First-principles data

| Compound | Space group | System | Method | Volume [Å³/atom] | experiment |
|---|---|---|---|---|---|
| chalcopyrite CuGaSe2 | I-42d | +1% uniaxial strain along [110] | GGA-PBEsol | 22 | unstrained CuGaSe2 (I-42d): volume = 21.76 Å³/atom (293 K, diffraction) |
| hafnium titanium silicide HfTiSi4 | Amm2, no. 38 | - | GGA-PBEsol | 15 | - |
| titanium tungsten vanadium carbide TiWVC2 | R3m, no. 160 | - | PET-OMat-S (machine-learned potential) | 11 | - |
| HfGe3O8 | P-4m2, no. 115 | external pressure of 12 GPa | PET-OMat-S (machine-learned potential) | 11 | - |
| Ruddlesden-Popper strontium orthostannate | I4/mmm, no. 139 | biaxially strained by -2.4% in the (100) plane | SevenNet-0 (machine-learned potential) | 15 | - |
| NaPdNi2Sb2 | Cmmm | - | GGA-PBE | 19 | - |
| fergusonite yttrium tantalate | C2/c, no. 15 | - | MACE-MPA-0 (machine-learned potential) | 13 | YTaO4 (P2/c): volume = 12.25 Å³/atom (diffraction) |
| titanium iron silicide Ti3Fe2Si3 | P6_3/mcm, no. 193 | - | GGA-PBE | 13 | - |